Computed values

SrZrPt2 [P4/mmm], (110) facet, 9.6 Å film; DFT-r2SCAN; density of states within about 0.2 eV of the Fermi level 0.589 states/eV per atom
ordered In0.8Ga0.2As [I-4], (100) facet, 14.2 Å film; DFT-HSE06; calculated band gap 1.29 eV [measured: In0.8Ga0.2As (alloy, zinc blende, F-43m): band gap = 0.52 eV (film, 300 K, photoluminescence)]
LiSrP [P63/mmc], (11-20) facet, 10.9 Å film; DFT-PBEsol; surface energy 0.97 J/m2
BeCu2SiSe4 [I-42m], As substitutional on Se, 1 in 16; DFT-r2SCAN; lattice constant a 5.299 Å; lattice constant c 11.22 Å; mean distance from the doped site to its 4 nearest neighbours 2.296 Å; change in volume per atom -0.097 %
Co3Cu [P-6m2]; PBEsol+DMFT; largest lasting moment of a d shell in the paramagnet 0.999 μB; largest instantaneous moment of a d shell 1.636 μB
ZrCuGe [P4/nmm], (001) surface, 6.7 Å film; DFT-PBEsol; surface energy 2.09 J/m2
InAl5As6 [C2]; DFT-r2SCAN (remark: doubtful); electron effective mass 0.32 m_e
zinc-blende gallium phosphide [F-43m], Bi substitutional on P, 3.7% Bi; WC; calculated widest gap near the Fermi level 1.228 eV; calculated gap between filled and empty levels 1.228 eV [measured: undoped GaP (F-43m): band gap = 2.2 eV (surface-barrier photoresponse)]